Calculations on gamma-molybdenum monocarbide (+1.8% shear strain between [0001] and [11-20]) with DFT-r2SCAN yield a mean distance to the nearest neighbour of 2.176 Å, a shortest distance from Mo to its first shell of neighbours of 2.176 Å and a longest distance from Mo to its first shell of neighbours of 2.210 Å.
Calculations on RuAl₃ (P6₃/mmc, no. 194) (+2% biaxial strain in the (11-20) plane) with DFT-r2SCAN (remark: doubtful) yield an energy relative to the unstrained cell of 10.37 meV/atom.
With DFT-r2SCAN, we obtain for CdHgZn₂Se₄ (Pm, no. 6) an elastic Debye temperature of 209.2 K.
Calculations on Fe₅Pt₂ (C2/m, no. 12) with EAM (force field) yield a lowest optical phonon at the zone centre (negative if imaginary) of 103.3 cm⁻¹.
With HSE06+D3(BJ), we obtain for W2MoS6 (P-6m2) a calculated smallest direct gap of 1.906 eV.
With DFT-r2SCAN, we obtain for SrCoGaO6 (P312) (on the lattice of SrIrGaO6) a mean distance to the nearest neighbour of 1.936 Å and a mean distance from the Co site to its 6 nearest neighbours of 1.837 Å.
Calculations on MgMnIrPt (F4̄3m, no. 216) with MACE-MPA-0 (machine-learned potential) (remark: not the ground state) yield a shear modulus (Hill average) of 47.09 GPa, a Young's modulus (Hill average) of 129.2 GPa, an elastic constant C11 of 182.4 GPa, an elastic constant C12 of 162.0 GPa, an elastic constant C44 of 112.7 GPa and a Poisson's ratio (Hill average) of 0.372.
Calculations on BeMnS2 (I-42d) (at 1.5 GPa) with DFT-PBEsol yield a volume of 16 Å³ per atom.
With DFT-PBEsol, we obtain for MgIn₂CdCl₆ (R3, no. 146) an elastic constant C13 of 21.87 GPa, an elastic constant C33 of 30.17 GPa, an elastic constant C44 of 7.48 GPa, a Poisson's ratio (Hill average) of 0.417, a longitudinal speed of sound in a polycrystal of 3.133 km/s and a transverse speed of sound in a polycrystal of 1.181 km/s.
Calculations on TiPtSe₃Te (Cm, no. 8) (at 1.5 GPa) with DFT-HSE06 yield a calculated band gap of 0.0 eV.
Calculations on Al₄InP₂Sb₃ (Imm2, no. 44) (+1.5% uniaxial strain along [001]) with DFT-r2SCAN yield a volume of 27 Å³ per atom.
In the lab, unstrained BiTe (Fm-3m) shows a volume of 33.85 Å³/atom (diffraction). Calculations on BiTe (bismuth monotelluride) (Fm3̄m, no. 225) (-1.5% biaxial strain in the (001) plane) with GFN1-xTB (tight binding) yield a volume of 30 Å³ per atom.
Calculations on In2ZnSiO4 (C2/m) (+1.5% biaxial strain in the (001) plane) with WC yield a density of states within about 0.2 eV of the Fermi level of 0.037 states/eV per atom.
With DFT-PBEsol, we obtain for ZrTa2Fe3 (P4/mmm) (spins alternating (100) planes) a net moment of 0.0 μB per atom.
Calculations on C₇H₃F₂As (P2₁/m, no. 11) with TASK yield a mean electron mass of 3.90 electron masses.
Calculations on Hf₂ZrNi₄As₄ (I4̄2m, no. 121) with MACE-MPA-0 (machine-learned potential) yield a bulk modulus of 132 GPa.
With CAM-B3LYP, we obtain for MgNiO₂ (Pmmm, no. 47) a largest spin moment on one atom of 1.649 μB.
Calculations on Ba₂In₅Al₃ (P4̄m2, no. 115) (-1.5% biaxial strain in the (001) plane) with MACE-MPA-0 (machine-learned potential) yield a volume of 28 Å³ per atom.
With DFT-r2SCAN, we obtain for Mg2ZnSnO4 (C2/m) an energy of formation of -1.9 eV per atom.
With DFT-r2SCAN, we obtain for MgCd2Y3Au2Ag (Ama2) an energy of formation of -0.6 eV per atom.
Calculations on Ba₂TiSnO₆ (P4/mmm, no. 123) (P4/mmm order with 33% unlike pairs) with r2SCAN0 yield a calculated band gap of 4.4 eV.
With PET-OMat-S+D3(BJ) (machine-learned potential), we obtain for BaFeSO₆ (P312, no. 149) a bulk modulus of 101 GPa.
With rVV10, we obtain for MnMoS4Cl (P4/nmm) (remark: without LO-TO splitting) a top optical phonon of 447 cm⁻¹.
Calculations on CoPd (R3̄m, no. 166) (at 9 GPa) with DFT-PBEsol yield an orbital moment of the most magnetic element of 0.094 μB.
Calculations on RuPt (P4/mmm, no. 123) with PET-OMAD-S (machine-learned potential) yield a volume of 14 Å³ per atom.
With DFT-PBEsol, we obtain for YScAu₂Si₂ (P3m1, no. 156) a calculated band gap of 0.0 eV.
With PET-OMat-S (machine-learned potential), we obtain for ReIr₈ (I4/mmm, no. 139) a lowest optical phonon at the zone centre (negative if imaginary) of 102.7 cm⁻¹.
Calculations on HfTaTi₂O₈ (C2/m, no. 12) with DFT-r2SCAN yield a mean distance from the Ti site to its 6 nearest neighbours of 2.010 Å.
Calculations on ScHfCoNi (F-43m) (+2.25% shear strain between [001] and [110]) with DFT-r2SCAN yield a density of states within about 0.2 eV of the Fermi level of 0.796 states/eV per atom, a mean Fermi velocity of 4.197 10⁵ m/s, an energy relative to the unstrained cell of 1.285 meV/atom and a shear stress of 1.238 GPa.
With DFT-PBEsol, we obtain for In4GaN5 (I-4) a volume of 15 Å³ per atom.
Calculations on alpha-nitrogen (N) (at 0.5 GPa) with HSE06+D3 (remark: doubtful: the pseudopotential, basis or grid may have caused an error) yield a mean electron mass of 1.45 electron masses.
With WC, we obtain for Ru₃Ge (Fm3̄m, no. 225) a density of states within about 0.2 eV of the Fermi level of 1.410 states/eV per atom, a mean Fermi velocity of 2.247 10⁵ m/s, a spin polarisation near the Fermi level of 6.39 % and a largest spin moment on one atom of 0.839 μB.